Simulation summary

rock-salt InAs(311) in #225 | r²SCAN+rVV10 | E_surf 0.68 J/m² [experiment: InAs (F-43m): surface energy = 0.43 J/m² (single crystal, (110) face, indentation)]
C49 TiSi2 in Cmcm | r²SCAN (remark: −1.02 eV on another face) | CO adsorption energy (r2SCAN) -1.40 eV
Hf5TaC4 in #12, dilute Te impurity | r²SCAN | solution energy of Te on the C site 3.04 eV | solution energy of Te on the C site at saturation 4.61 eV | misfit volume of substitutional tellurium on the carbon sublattice 24.4 Å3
Fe5Zn3 in #65 | r²SCAN | modulus of rigidity 51 GPa | Young modulus 137 GPa
Nb10Si6N in #162 | r²SCAN | D_calc 7.14 g/cm3 | cohesive energy Ec 6.51 eV atom⁻¹ | D(EF) 0.569 per eV per atom
Mg2Rh in #139, He_i defect | r²SCAN | He binding energy (one added atom) -2.14 eV | partial atomic volume of a single added He atom 14.5 Å3
Ag2InBS4 in #82 | QSGW with the vertex | vertex-corrected QSGW band gap 2.49 eV | minimum vertical gap Eg,dir at the vertex-corrected QSGW level 2.71 eV
Cu2NiSiO5 in #12, gap: HSE06, wavelength: 589, thickness: 500 | an independent-particle absorption spectrum (r²SCAN+U, shifted to HSE06's gap) | calculated blueshift of the optical absorption onset from the electronic band gap 0.06 eV | 589 nm refractive index 1.96 | 589 nm birefringence 0.065
Mn2Co3Si in Cmmm | r²SCAN | cell volume per atom 11.1 Å³ per atom
BaBiO(BO3) in #62 | r²SCAN | D_calc 6.46 g/cm3 | formation energy with respect to competing phases -16 meV atom⁻¹ | cohesive energy Ec 5.50 eV atom⁻¹
3R beta-In2Se3 | rev-vdW-DF2 | cell volume per atom 25.5 Å³ per atom [experiment: volume = 27.85 Å³/atom (diffraction)]
PbMg7Hg8O16 in #12 | GGA-PBEsol | calculated energy gap 0.91 eV